compound, space group, case, observed, method, result
ZrSiC2, "P3m1, No. 156", -0.8% biaxial strain in the (0001) plane, -, DFT (r2SCAN), out-of-plane strain normal to (0001) 0.392 %
Sc2InN3, "I4/mmm, No. 139", -1% biaxial strain in the (001) plane, -, PET-MAD-S 1.6 (machine-learned potential), ΔE vs. the undeformed cell 2.803 meV per atom; avg. in-plane stress (+ = tension) -3.917 GPa
α-boron, "R-3m, No. 166", "+3% uniaxial strain along [1-100], other dimensions held", "unstrained B (β-B, R-3m): static permittivity 13 (at 0.5 MHz)", DFT (PBEsol), low-frequency dielectric constant 9.7
Mg2AuIn, "Pmm2, No. 25", +2% biaxial strain in the (010) plane, -, DFT (PBE), volume per atom 21.7 Å³ per atom
half-Heusler YNiBi, "F-43m, No. 216", -, -, PW91, Poisson's ratio (Voigt–Reuss–Hill average) 0.249; polycrystalline P-wave velocity 4.099 km/s; vt (polycrystal) 2.368 km/s; Debye characteristic temperature from elastic data 276.2 K
SnSi7, P-4m2, -, -, DFT (PBEsol), Voigt–Reuss–Hill shear modulus 52.50 GPa; isotropic Young's modulus in the Voigt–Reuss–Hill (VRH) scheme 129.8 GPa; elastic stiffness coefficient c11 161.2 GPa; elastic stiffness coefficient c12 30.11 GPa; elastic stiffness coefficient c13 54.91 GPa
NaBaSnBiO6, "F-43m, No. 216", -, -, PET-OMat-S (machine-learned potential), volume per atom 14.8 Å³ per atom
SnGe3O8, "P2, No. 3", +2% uniaxial strain along [001], -, rigid-ion Morse (force field), volume per atom 10.0 Å³ per atom
WMoSi4, "C2/m, No. 12", +1% uniaxial strain along [100], -, DFT (PBEsol), ΔE vs. the undeformed cell 1.978 meV per atom; uniaxial stress (tension positive) 4.802 GPa
delta′-NbN, P63/mmc, started as NiAs type, volume 10.55 Å³/atom (diffraction), DFT (PBEsol), volume per atom 10.6 Å³ per atom
Cd2InN, "Cmcm, No. 63", -, -, DFT (PBE), density of states within about 0.2 eV of the Fermi energy 0.262 states/eV per atom
ZnVCrO4, "Imma, No. 74", -, -, PBE+U, volume per atom 11.1 Å³ per atom